SevenNet-0 (machine-learned potential) predicts that GePbPt2Zr2 [R3m, #160] has a Voigt–Reuss–Hill shear modulus of 20.65 GPa, a Young's modulus (Voigt–Reuss–Hill average) of 58.61 GPa, an elastic constant C11 of 147.4 GPa, an elastic constant C12 of 108.8 GPa, an elastic constant C13 of 106.0 GPa and an elastic constant C33 of 151.8 GPa.
SevenNet-0 (machine-learned potential) predicts that ordered SnS0.5Se0.25Te0.25 [P4mm, #99] has a formation enthalpy of -0.38 eV/atom.
BEEF-vdW gives Ca2MgSTe2 [Immm, #71] a m_h* (harmonic average over directions) of 0.663 m_0, a Voigt–Reuss–Hill shear modulus of 26.62 GPa, a Young's modulus (Voigt–Reuss–Hill average) of 65.67 GPa, a Poisson's ratio (Voigt–Reuss–Hill average) of 0.234 and a polycrystalline longitudinal sound velocity of 4.489 km/s.
DFT-PBEsol gives Al3Ir2PtTi3 [P-62m, #189] an elastic constant C33 of 231.5 GPa, an elastic constant C44 of 96.26 GPa, a Poisson's ratio (Voigt–Reuss–Hill average) of 0.304, a polycrystalline longitudinal sound velocity of 5.513 km/s, a transverse elastic wave velocity in the polycrystal of 2.928 km/s and an elastic Debye temperature θ_D of 393.9 K.
DFT (r2SCAN) predicts that Y2CuZnAs2O2 [P-4m2] (+2.4% biaxial strain in the (110) plane) has a lowest ω_opt(Γ) (< 0 if imaginary) of 40.68 cm-1.
DFT-PBEsol predicts that ordered Hg0.2Cd0.6Zn0.2Te [R3m, #160] has a lowest ω_opt(Γ) (< 0 if imaginary) of 18.29 cm-1, a mean κ_lat (T = 300 K) of 2.187 W/m·K, a lattice thermal conductivity perpendicular to the c axis at 300 K of 2.463 W/m·K and an orientation-averaged phonon thermal conductivity at 300 K for isotopically pure material of 2.211 W/m·K.
r2SCAN+D3(BJ)-ATM predicts that scheelite O4ScV ((110)-plane biaxial strain: +1%) has a computed band-gap energy of 2.71 eV. Measurements on unstrained O4ScV (I41/amd) find an optical gap of 3.49 eV (77 K, lowest band of the luminescence excitation spectrum).
DFT (r2SCAN) predicts that AlW3 [P4/mmm, #123] has a lowest ω_opt(Γ) (< 0 if imaginary) of 84.38 cm-1.
MACE-MPA-0 (machine-learned potential) gives Zr6CSb [R-3] a lowest ω_opt(Γ) (< 0 if imaginary) of 56.66 cm-1.
optB88-vdW predicts that CF2In2 [P-3m1, #164] has a computed band-gap energy of 0.00 eV.
DFT (r2SCAN) gives SrAg2GeS3Se [P1] a bulk elastic modulus of 45 GPa.
DFT (r2SCAN) predicts that AgCaSi2Zn [I-4m2, #119] ((001)-plane biaxial strain: -1.5%) has a unit-cell edge length a of 4.127 angstrom, a length of lattice vector c of 10.58 angstrom, a density of 4.965 g/cm³, a mean nearest-neighbour distance of 2.571 angstrom, a shortest Ca–X distance (X in the first shell) of 3.139 angstrom and a distance from calcium to the furthest atom in its first coordination sphere of 3.355 angstrom.
HISS predicts that HfInTi2 [Cmmm, #65] has a volume of 19.4 A^3/atom.
DFT (r2SCAN) gives Al4AsS3 [I4/mmm, #139] (uniaxially strained by +3.6% along [001], zero transverse strain) a lowest ω_opt(Γ) (< 0 if imaginary) of -128.4 cm-1.
GFN1-xTB (tight binding) predicts that rhombohedral Bi2Se3 [R-3m, #166] (-4.5% [0001] uniaxial strain) has a volume of 25.3 A^3/atom. In experiments on unstrained Bi2Se3 (R-3m), the volume is 28.38 Å³/atom (diffraction).
hybrid DFT (HSE06) predicts that AgLuZn [P-62m] has a formation enthalpy of -0.31 eV/atom.